Compound; Symmetry; Case; expt.; Theory; Remark; Result
rhombohedral Ni₃Au; R-3m; shear strain of +1.5% between the [1-100] and [11-20] directions; -; EAM (force field); -; "energy relative to the unstrained structure 0.397 meV/atom; tangential stress 0.667 GPa"
trigonal ordered W₀.₅Mo₀.₅N; P-3m1; -; -; AM05; -; "mean density of states in a window of roughly ±0.2 eV centred on EF 0.433 states/eV per atom; ⟨vF⟩ 7.425 10⁵ m/s"
cubic indium arsenide; Pa-3; -; InAs (F-43m): volume 27.79 Å³/atom (diffraction); DFT-r2SCAN; -; atomic volume 26.1 Å³ per atom
TaVS5; Pm; -; -; DFT-PBEsol; -; atomic volume 20.0 Å³ per atom
orthorhombic SRO; -; shear strain of +4.5% between the [010] and [001] directions; unstrained SrRuO3 (orthorhombic distorted perovskite (GdFeO3 type), Pnma): saturation moment per atom 0.28 μB (high-field magnetization); DFT-PBEsol; -; net magnetization 0.38 μB/atom
LaCeRu2Sn2; P-6m2; -; -; RPBE; doubtful: it includes the strain energy of another functional's geometry; formation energy per atom -0.36 eV/atom
trigonal CaMg₂Bi₂; P-3m1; uniaxial strain ∥ [11-20]: -1.5%; -; DFT-PBEsol; without LO-TO splitting; ω_max(Γ) 235 1/cm
SnPbS2; R-3m; -; -; DFT (LDA); -; atomic volume 24.4 Å³ per atom
NbP; I41md; -; -; AM05; -; atomic volume 15.5 Å³ per atom
hexagonal zinc telluride; P6₄22; +2.25% equibiaxial strain in (0001), other strain components zero; -; DFT-r2SCAN; -; lowest zone-center optical phonon frequency (negative if imaginary) 50.49 1/cm
trigonal Ce₂YLuO₆; P3m1; -; -; SevenNet-l3i5 (machine-learned potential); without LO-TO splitting; ω_max(Γ) 461 1/cm
monoclinic tin tetrachloride; P2/c; -; -; rev-vdW-DF2; -; atomic volume 27.2 Å³ per atom
WMoMnB2; Cmmm; -1.5% biaxial strain in the (001) plane; -; PET-OMat-S (machine-learned potential); -; atomic volume 10.4 Å³ per atom
rhombohedral Hf₂CO; R-3m; -; -; SevenNet-l3i5 (machine-learned potential); -; "elastic tensor component C44 59.45 GPa; ν_VRH 0.334; longitudinal wave speed cL in a polycrystal 4.833 km s⁻¹; polycrystalline transverse sound velocity 2.412 km s⁻¹; Debye temperature derived from elastic moduli 347.2 K"
trigonal Ni₂AuInBi; P3m1; -; -; DFT-PBE; doubtful: it includes the strain energy of another functional's geometry; formation energy per atom -0.01 eV/atom
monoclinic titanium tetrabromide; C2/c; -; -; r2SCAN+D3(BJ); -; hole effective mass (harmonic mean over directions) 0.994 m0